[HSE06@PBE] HfZrO4(100) (Pmmn), 3.6 Å film: calculated direct band gap = 5.591 eV
[HSE06@PBE] monoclinic ZrO2 (P21/c): calculated direct band gap = 5.661 eV; vs experimental value: smallest direct gap 5.3 eV (monoclinic, electron energy loss spectroscopy)
[PBE+D3(BJ)] trigonal Te (remark: doubtful: the gap is so narrow that the bands may be crossed or inverted): calculated direct band gap = 0.057 eV; vs experimental value: band gap 0.32 eV (298 K)
[HSE06@PBE] β-Ge3N4 (P63/m): calculated direct band gap = 3.600 eV
[DFT-HSE06] GaBP2 (P3m1): calculated direct band gap = 1.840 eV
[DFT-PBE] Pb2SSe(11-20) (R-3m), 8.6 Å film: calculated direct band gap = 1.356 eV; vs experimental value: bulk PbS0.5Se0.5 (alloy, Fm-3m): band gap 0.33 eV (300 K)
[HSE06@PBE] rocksalt PbSe(110), 8.6 Å film: calculated direct band gap = 1.737 eV; vs experimental value: bulk PbSe (rocksalt, Fm-3m): smallest direct gap 0.29 eV (300 K, direct)
[DFT-HSE06] TiGeO4(010) (Cmmm), 12.9 Å film: calculated direct band gap = 2.888 eV
[RPBE] HfSSe (P3m1), 2D sheet, 4 layers: calculated direct band gap = 1.579 eV
[HSE06@PBE] GeSiC2 (R3m): calculated direct band gap = 3.696 eV
[HSE06@PBE] Mg2ZnSTe2 (P3m1): calculated direct band gap = 1.291 eV
[PBE+D3(BJ)] Bi2Te3 (R-3m): calculated direct band gap = 0.228 eV; vs experimental value: smallest direct gap 0.18 eV
[HSE06@PBE] InGaAlP3(11-20) (P3m1), 7.9 Å film: calculated direct band gap = 2.294 eV
[RPBE+D3] Sb4SeTe5 (P2/m), sheet, 1 layer: calculated direct band gap = 0.944 eV
[HSE06+D3(BJ)-ATM] cuprite-type Ag2O(111) (Pn-3m), 10.7 Å film: calculated direct band gap = 1.514 eV; vs experimental value: bulk Ag2O (Pn-3m): band gap 1.2 eV (300 K)
[HSE06@PBE] Li2NbBiO6(11-20) (R-3), 5.2 Å film: calculated direct band gap = 2.684 eV
[DFT-HSE06] ZrSiC2(11-20) (R3m), 8.2 Å film: calculated direct band gap = 1.500 eV
[GLLB-SC] WMoS3Se (Cm), 2D sheet, 1 layer: calculated direct band gap = 2.308 eV
[HSE06@PBE] InAlN2(100) (Pmn21), 8.2 Å film: calculated direct band gap = 2.274 eV; vs experimental value: Al0.5In0.5N (alloy, wurtzite, P63mc): optical gap 2.56 eV (film, sputtered on sapphire, degenerate n-type 10^20-10^21 cm-3, Burstein-Moss shifted)
[DFT-r2SCAN] YNbO4(100) (P21), 15.6 Å film: calculated direct band gap = 3.273 eV; vs experimental value: bulk YNbO4 (C2/c): band gap 4.1 eV
[DFT-HSE06] BiCuSeO(100) (P4/nmm), 9.7 Å film: calculated direct band gap = 0.709 eV
[DFT-HSE06] TiSn3S7Se (Cm), sheet, 2 layers: calculated direct band gap = 1.317 eV
[HSE06@PBE] α-GeSe, 2D sheet, 2 layers: calculated direct band gap = 1.487 eV; vs experimental value: GeSe (Pnma): smallest direct gap 1.52 eV (nanostructure, 4 layers, diffuse reflectance)
[AM05] diamond cubic Si(001), 4.1 Å film, hydrogen-capped: calculated direct band gap = 2.127 eV; vs experimental value: bulk Si (diamond, Fd-3m): smallest direct gap 3.35 eV (0 K, at zone centre)
[HSE06@PBE] GeSiO4(010) (Cmmm), 6.1 Å film: calculated direct band gap = 4.512 eV
[DFT-PBEsol] BiNbTe4(100) (Pmn21), 3.8 Å film: calculated direct band gap = 1.534 eV
[DFT-PBEsol] α-HgS(10-10), 4.8 Å film (remark: doubtful: a label or description may not fit the structure that was computed): calculated direct band gap = 1.347 eV; vs experimental value: bulk HgS (P3221): band gap 2.0 eV
[HSE06@PBE] SnSiO4(100) (P-421m), 6.7 Å film: calculated direct band gap = 3.658 eV
[HSE06@PBE] CdHgZn2S4 (Cm): calculated direct band gap = 1.915 eV
[DFT (LDA)] In3PAs2(010) (Imm2), 12.7 Å film: calculated direct band gap = 0.708 eV; vs experimental value: bulk In3PAs2 (alloy, F-43m): band gap 0.7 eV (0 K, transmission edge and photoluminescence)
[PBE+D3(BJ)] HfZrSe4 (P21/m), 2D sheet, 1 layer: calculated direct band gap = 0.405 eV
[HSE06@PBE] Ga2AlAs3(11-20) (P3m1), 4.1 Å film: calculated direct band gap = 2.438 eV